{"compound": "LaLuO3", "space_group": "R-3c", "method": "MACE-MPA-0 (machine-learned potential)", "V/N [Å³/atom]": 14.8}
{"compound": "rutile (titania)", "system": "-1% axial strain in the [001] direction", "method": "rSCAN", "V/N [Å³/atom]": 10.4, "expt.": "unstrained TiO2 (P42/mnm): volume = 10.38 Å³/atom (diffraction)"}